Simulation summary

crystal; symmetry; case; theory; remark; result; measured
Ti2AlC; R-3m; neutral Ti vacancy, 28-atom cell; r2SCAN; -; DOS near EF (about ±0.4 eV) 0.480 states/eV per atom; -
half-Heusler MgPdSb; -; -; r2SCAN; -; lattice parameter a 6.295 Å; a = 6.284 Å (polycrystal, powder XRD)
CoSb2-type IrN2; -; (010) face, thickness t = 7.3 Å; LDA; -; electron work function 5.42 eV; -
Mg14InGa; P4/mmm, #123; substitutional Li on the Ga site, 1 in every 4 substituted; optB88-vdW; doubtful; DOS near EF (about ±0.4 eV) 0.372 states/eV per atom; -